Q: What does HSEsol give for monoclinic CdBi2S4 [C2/m]?
A: The a is 12.988 Å, the b lattice parameter is 3.946 Å, the lattice parameter c is 14.640 Å and the β angle is 115.67 degrees.
As measured, it has a = 13.12, b = 3.986, c = 14.623 Å (single crystal, 296.2 K, single-crystal X-ray diffraction, on the paper's own axes).

Q: What does HSE06 with spin-orbit coupling give for rhombohedral Ag5IO6 [R-3c] (on the r2SCAN structure)?
A: The calculated smallest valence-to-conduction band separation at the same k-point is 1.17 eV.
When it is measured, the band gap is 1.4 eV (optical).

Task: estimate the optB86b-vdW result for CsLu7S11 [Cmce].
Answer: formation energy per atom -2.10 eV/atom

Q: What does DFT-PBE give for rock-salt NaCl [Fm-3m]?
A: The ε∞ is 2.48.
Experiment gives NaCl (Fm-3m) an electronic permittivity of 2.25 (cubic).

Q: What does revTPSS give for β-BeI2 (remark: it relaxed far from the starting structure)?
A: The calculated smallest valence-to-conduction band separation at the same k-point is 4.43 eV.

Q: What does optB86b-vdW give for Sb2O3 [Fd-3m]?
A: The cell volume per atom is 17.3 Å3/atom.
When it is measured, the volume is 17.17 Å³/atom (diffraction).

Q: What does BLYP give for monoclinic MoOCl2 [C2/m] (remark: it relaxed far from the starting structure)?
A: The magnetic moment per atom is 0.00 Bohr magnetons per atom.

Q: What does r2SCAN+D3 give for L12 Pt3Lu?
A: The magnetic moment per atom is 0.00 Bohr magnetons per atom.

Q: What does MS2 give for o-MnTbO3 (remark: 4f moments left out)?
A: The local spin moment on Mn is 3.04 μ_B.
When it is measured, the ordered moment is 3.9 μB (single crystal, for Mn, 15 K, neutron diffraction).

Task: estimate the revTPSS result for monoclinic Ba2RbP5O15 [Pc].
Answer: a 8.789 Å, b lattice parameter 7.404 Å, lattice parameter c 14.071 Å and β angle 128.72 degrees

Task: estimate the r2SCAN+D3 result for CsCl-type MgY.
Answer: bulk modulus B0 45 GPa
As measured, it has a bulk modulus of 42 GPa (Voigt average from measured stiffnesses).

Task: estimate the B3LYP result for LiF [Fm-3m].
Answer: a 4.023 Å
Experimentally, it has a = 4.02 Å (X-ray diffraction).

Task: estimate the rVV10 result for LiGaO2 [Pna21].
Answer: formation energy per atom -2.15 eV/atom

Task: estimate the DFT-HSE06 result for monoclinic Ca4GdO10B3 [Cm].
Answer: local spin moment on Gd 6.85 μ_B

Task: estimate the r2SCAN+rVV10 result for Pd3Si [Pnma].
Answer: E_coh 5.15 eV/atom

Q: What does mBJ give for cubic perovskite ZrBaO3 (on the r2SCAN structure)?
A: The calculated bandgap energy is 4.15 eV.
In experiments on it, the band gap is 5.3 eV (cubic perovskite).

Task: estimate the DFT-HSE06 result for tetragonal PdSe [P42/mbc].
Answer: a 11.630 Å and lattice parameter c 7.069 Å
In the lab, PdSe (P42/mbc) shows a = 11.565, c = 6.998 Å.

Task: estimate the HSE06+D3 result for tetragonal Tl6SI4 [P4/mnc].
Answer: formation energy per atom -0.60 eV/atom
In the lab, it shows a formation enthalpy of -595 kJ/mol (at 298 K, by electromotive force measurements).

Task: estimate the DFT-HSE06 result for FeB-type HfSi [Pnma].
Answer: a 6.883 Å, b lattice parameter 3.776 Å and lattice parameter c 5.229 Å
Experimentally, it has a = 6.889, b = 3.772, c = 5.223 Å (diffraction, on the paper's own axes).

Q: What does vdW-DF3-opt2 give for L12 SnPd3?
A: The formation energy per atom is -0.51 eV/atom.

Task: estimate the DFT-HSE06 result for orthorhombic PdAg2O2 [Immm].
Answer: cell volume per atom 14.0 Å3/atom
Experimentally, it has a volume of 13.56 Å³/atom (diffraction).

Task: estimate the BLYP result for Ca4Al6WO16 [I-43m].
Answer: cell volume per atom 15.9 Å3/atom
In the lab, Ca4Al6WO16 (I-43m) shows a volume of 14.85 Å³/atom (diffraction).

Task: estimate the BEEF-vdW result for C15 Rh2Lu.
Answer: magnetic moment per atom 0.00 Bohr magnetons per atom

Task: estimate the PBE0 result for orthorhombic Dy2Ba3P4S16 [Pbcn] (on the r2SCAN structure) (remark: 4f levels left out).
Answer: calculated bandgap energy 4.12 eV

Task: estimate the rev-vdW-DF2 result for zinc blende SiC.
Answer: C33 385 GPa, C44 243 GPa and C66 243 GPa
Experimentally, it has a C44 of 256 GPa (β, single crystal, 298 K).

Q: What does r2SCAN0 give for tetragonal Ag2Sc [I4/mmm]?
A: The cell volume per atom is 18.5 Å3/atom.

Q: What does LAK give for zircon-type CrYO4?
A: The local spin moment on Cr is 0.85 μ_B.

Q: What does PBE+U, Reuss's bound, as under hydrostatic pressure give for orthorhombic BaV2O6·H2O [P212121]?
A: The bulk modulus B0 is 19 GPa.

Task: estimate the PBE+D3 result for fcc Ca [Fm-3m].
Answer: cell volume per atom 40.1 Å3/atom
When it is measured, the volume is 43.34 Å³/atom (diffraction).

Task: estimate the r2SCANh result for chalcopyrite CdGeAs2.
Answer: θ_Debye 276 K
When CdGeAs2 (I-42d) is measured, the Debye temperature is 240.9 K (chalcopyrite, calorimetric, extrapolated to 0 K).

Q: What does DFT-PBE give for K2CrO4 [Pnma]?
A: The highest Γ-point phonon frequency including LO-TO splitting is 956 cm⁻¹.

Q: What does DFT-HSE06 give for seligmannite CuPbAsS3?
A: The calculated smallest valence-to-conduction band separation at the same k-point is 1.81 eV.
In experiments on CuPbAsS3 (Pmn21), the band gap is 1.33 eV (295 K).